At the PET-OMAD-S (machine-learned potential) level, hcp Ag in P63/mmc (-1.2% biaxial strain in the (0001) plane) (remark: without LO-TO splitting) shows a maximum zone-center phonon frequency (no LO-TO splitting) of 174 cm^-1. According to DFT (LDA), ZrSi5N8 in Pm has a directionally averaged hole effective mass (harmonic mean) of 1.246 m₀. At the DFT (LDA) level, ordered CdSnS1.5Te0.5 in #47 (remark: doubtful: it includes the strain energy of another functional's geometry) shows a ΔH_f of -0.4 eV/atom. According to DFT-r2SCAN, KLaSn2O6 in #123 has an electron effective mass of 0.24 m₀. According to LAK, ordered ZnSe0.5Te0.5 in #156 has a V/N of 27 A^3/atom. At the PBE+U level, AgV3F10 in #43 shows a lattice constant a of 13.24 Å, a b-axis length of 16.11 Å and a c of 7.757 Å. At the DFT-PBE level, K2NiF4-type K2MgF4 shows a V/N of 15 A^3/atom. According to DFT-PBEsol, Sr2BiTaO6 in #25 has a V/N of 17 A^3/atom. At the DFT-PBE level, LiHo4Fe4Cu3 in P63mc shows a lattice constant a of 8.425 Å and a c of 7.016 Å. At the PBE+U level, KCaCrO3 in #64 shows a net magnetization of 0.0 Bohr magnetons per atom. At the CHGNet 0.3.0 (machine-learned potential) level, NbMoO5 in #38 (at a pressure of 8 GPa) shows a V/N of 14 A^3/atom. According to WC, SrCN2 in #166 (remark: doubtful) has a D(E) averaged from about 0.2 eV below to about 0.2 eV above E_F of 0.139 states/eV per atom. According to DFT-PBE, a 2D sheet of FeCrO4 has a D(E) averaged from about 0.2 eV below to about 0.2 eV above E_F of 1.025 states/eV per atom, a spin polarisation in the vicinity of the Fermi level of -21.08 % and a highest spin moment of any atom of 1.862 Bohr magnetons. At the vdW-DF-C09 level, CuCoTiO4 in #74 (remark: doubtful: it includes the strain energy of another functional's geometry) shows a ΔH_f of -2.0 eV/atom. According to DFT-PBEsol, FePtPdNi in Pmmm (+2.4% biaxial strain in the (100) plane, other dimensions held) has a net magnetization of 1.2 Bohr magnetons per atom. At the DFT-r2SCAN level, Ba2SrHfTi2O9 in #65 shows a V/N of 13 A^3/atom. According to MACE-MPA-0 (machine-learned potential), LaBiSc2O6 in #121 has a ΔH_f of -3.0 eV/atom. According to SevenNet-0 (machine-learned potential), Ga2AlNP2 in #44 has a ΔH_f of -0.4 eV/atom. According to DFT-PBE, rhombohedral BaTiO3 in #160 (+0.8% (0001) biaxial strain) has a lattice constant a of 5.785 Å, a c of 7.072 Å, a density of 5.668 g/cm³, an average distance from each atom to its closest neighbor of 2.053 Å, a shortest Ti–neighbor distance in the first coordination shell of 1.867 Å and a longest center-to-vertex distance in the Ti coordination polyhedron of 1.867 Å. Measurements on unstrained BaTiO3 (P4mm) find a density of 6.017 g/cm³ (theoretical (fully dense) density). Measurements on unstrained BaTiO3 (R3m) find a = 5.654, c = 6.954 Å (diffraction). At the DFT (LDA) level, WMoS2Se2 in P-6m2 (-0.75% uniaxial strain along [1-100]) shows a directionally averaged hole effective mass (harmonic mean) of 0.722 m₀. According to PET-OMAD-S+D3(BJ) (machine-learned potential), B2NP in P-6m2 has a V/N of 13 A^3/atom. At the DFT-r2SCAN level, TlNiHfF7 in #63 shows a computed lowest unoccupied minus highest occupied band energy on the Brillouin-zone sampling grid (can exceed the band gap, 0 if smaller than 0.1 eV) of 3.06 eV. At the DFT-r2SCAN level, Hg2Cd4Se5Te in #156 shows a V/N of 30 A^3/atom. At the PBE+D3(BJ) level, ordered Ta0.25Nb0.75S2 in #160 shows a ΔH_f of -1.2 eV/atom. According to PET-OMat-S (machine-learned potential), SrHfH6 in R-3m (remark: without LO-TO splitting) has a maximum zone-center phonon frequency (no LO-TO splitting) of 1415 cm^-1. At the DFT-PBE level, SnSi7C8 in Pm (-0.75% biaxial strain in the (001) plane) shows a longest center-to-vertex distance in the Sn coordination polyhedron of 2.132 Å and a (001) out-of-plane strain of 0.175 %. At the DFT-PBE level, NbCr2Si6 in #21 ((001)-plane biaxial strain: +2%, cell clamped out of plane) shows an average distance from each atom to its closest neighbor of 2.498 Å, a shortest Cr–neighbor distance in the first coordination shell of 2.466 Å and a longest center-to-vertex distance in the Cr coordination polyhedron of 2.734 Å. According to optB88-vdW, SnMgO2 in #99 has a ΔH_f of -2.0 eV/atom. According to DFT-r2SCAN, La2BiAlO6 in #225 has an electron effective mass of 0.87 m₀. At the revPBE level, a 2D sheet of WS2 shows an electron affinity of 3.9 eV. According to DFT-r2SCAN, In4As3N in #215 has a V/N of 25 A^3/atom. At the DFT-PBE level, Cr2Pt3P2 in #15 shows a ΔH_f of -0.3 eV/atom.